Simulation summary

Crystal  Symmetry  Case  Theory  Remark  Result  experiment
Ag₄Pd₄Ge  I4/mmm  -  PET-OMat-S (machine-learned potential)  without LO-TO splitting  highest zone-center phonon 177 cm-1  -
TaNi  P4/nmm  biaxial ε_∥ = -0.75%, (001) plane  r²SCAN+SOC  -  volume 14.1 Å³/atom  -
CB₄Cl₆O  R3m  pressurized to 3 GPa  rVV10  -  volume 18.0 Å³/atom  CB4Cl6O (R3m) at ambient pressure: volume = 22.69 Å³/atom (292 K, diffraction)
Mg5ZnO6  P-6m2  -  r2SCAN meta-GGA  -  formation energy -2.75 eV/atom  -
BaMgCu  P-6m2  -  PET-OMAD-S (machine-learned potential)  without LO-TO splitting  highest zone-center phonon 216 cm-1  -
zinc-blende CdSe  F-43m  +2.4% biaxial strain in the (110) plane, other dimensions held  HSE06 hybrid DFT  -  computed band gap 1.32 eV  unstrained CdSe (zincblende, F-43m): band gap = 1.7 eV (300 K)
Li2TeF6  P-31m  -  AM05  -  computed band gap 4.22 eV  -
BaSi2  P4332  -  GGA-PBEsol  -  bulk modulus 58 GPa  BaSi2 (Pnma): bulk modulus = 27.94 GPa (powder, high-pressure X-ray diffraction)
Cu2VS4  P-42m  -  HSE06+D3(BJ)  -  volume 19.4 Å³/atom  -
WTe2  P-6m2  -  rev-vdW-DF2  -  volume 29.0 Å³/atom  -
zinc-blende cadmium(II) telluride  -  shear strain of +3.38% between the [001] and [110] directions  r2SCAN meta-GGA  doubtful  mean electronic relative permittivity 7.545; mean lattice thermal conductivity at 300 K 6.306 W/(m K); mean lattice thermal conductivity at 300 K with a single isotope of each element 6.435 W/(m K); long-wavelength refractive index (mean over directions) 2.747  unstrained CdTe (F-43m): refractive index = 2.84 (single crystal, infrared); unstrained CdTe (sphalerite, F-43m): thermal conductivity = 5.85 W/(m K) (300 K); unstrained CdTe (zincblende, F-43m): electronic permittivity = 7.25
RbC  Immm  -  GGA-PBEsol  -  computed band gap 3.16 eV  -
AgTl₃P₂Se₂  P-4m2  -  vdW-DF3-opt1  -  formation energy 0.07 eV/atom  -
VNi₂Si₃  P-4m2  -  DFT-LDA  doubtful: it includes the strain energy of another functional's geometry  formation energy -0.40 eV/atom  -
Sc₂Te₂S  C2/c  -  r2SCAN meta-GGA  -  density 4.704 g/cm³; mean distance to the nearest neighbour 2.713 Å; lattice constant a 6.828 Å; lattice constant b 12.08 Å; lattice constant c 6.767 Å; β of the conventional cell 107.4 °  -
TiRuCu₄  F-43m  -  r2SCAN meta-GGA  -  electron-phonon coupling constant λ 0.435; electrons' mean free path at 300 K 2.429 nm  -
Ba₆Se₃Te₂S  C2/m  -  HSE06 hybrid DFT  -  volume 38.3 Å³/atom  -
ordered AgBr₀.₂I₀.₈  I4/mmm  biaxial ε_∥ = +2%, (110) plane  HSE06 hybrid DFT  -  computed smallest direct gap 3.258 eV  -
SrAg₂Ga  R-3m  -  r²SCAN+D3(BJ)-ATM  -  computed band gap 0.00 eV  -
InB₂NSb₂  Cm  -  HSE03  doubtful  density of states within about 0.2 eV of the Fermi level 0.170 states/eV per atom  -
Ta₃ZrN₄  P-6m2  -  r²SCAN-L  -  density of states within about 0.2 eV of the Fermi level 0.290 states/eV per atom  -
ZrPd₂In  P6₃/mmc  -  PET-OMAD-S (machine-learned potential)  -  elastic constant C44 29.82 GPa; Poisson's ratio (Hill average) 0.366; longitudinal speed of sound in a polycrystal 4.524 km/s; transverse speed of sound in a polycrystal 2.080 km/s; elastic Debye temperature 265.4 K  ZrPd2In (Fm-3m): Debye temperature = 221 K (polycrystal, calorimetric, T^3 term of low-temperature heat capacity in 5 kOe)
La₂PdIrIn₄  Amm2  -  MACE-MPA-0 (machine-learned potential)  -  volume 24.0 Å³/atom  -
CdAlAsSe  R3m  same cell size and shape as ZnAlAsSe  GW (G0W0@HSE06)  -  computed smallest direct gap 3.051 eV  -